With HSE06+D3, we obtain for BNH5Br [Cmc21] a cell volume per atom of 11.0 A^3/atom.
Calculations on ordered Cu5Al0.5In0.5 [P-62m] with r2SCAN yield a cell volume per atom of 12.5 A^3/atom.
With SevenNet-l3i5 (machine-learned potential), we obtain for intermetallic ZrPd8 [I4/mmm] a cell volume per atom of 16.1 A^3/atom.
With PBEsol, we obtain for CaCoFeGe2 [I-4m2] a cell volume per atom of 15.8 A^3/atom.
With r2SCAN, we obtain for Ca2LaAg2Al7 [R-3m] a cell volume per atom of 20.5 A^3/atom.
Calculations on Hf2 Se4 Te2 Zr1 [C2/m] with rev-vdW-DF2 yield a cell volume per atom of 27.1 A^3/atom.
Calculations on Sn3Pb4SeTe6 [C2/m] with PET-OMat-S (machine-learned potential) yield a cell volume per atom of 33.7 A^3/atom.
With r2SCAN, we obtain for Ti2CoCuAl4 [R-3m] (-0.5% biaxial strain in the (11-20) plane) a cell volume per atom of 14.0 A^3/atom.
With HSE06, we obtain for ordered Zn0.5Mg0.5Se [Pmc21] a cell volume per atom of 24.7 A^3/atom.
Calculations on intermetallic Ti3TaCo4Cu4 [Pmm2] with PBEsol yield a cell volume per atom of 12.4 A^3/atom.
Calculations on the titanium hafnium niobium oxide TiHf2NbO8 [Cm] (+2.4% uniaxial strain along [001]) with r2SCAN yield a cell volume per atom of 13.2 A^3/atom.
With SevenNet-l3i5 (machine-learned potential), we obtain for the silver indium telluride AgInTe2 [Pmc21] a cell volume per atom of 35.1 A^3/atom. As measured, AgInTe2 (I-42d) has a volume of 33.02 Å³/atom (diffraction).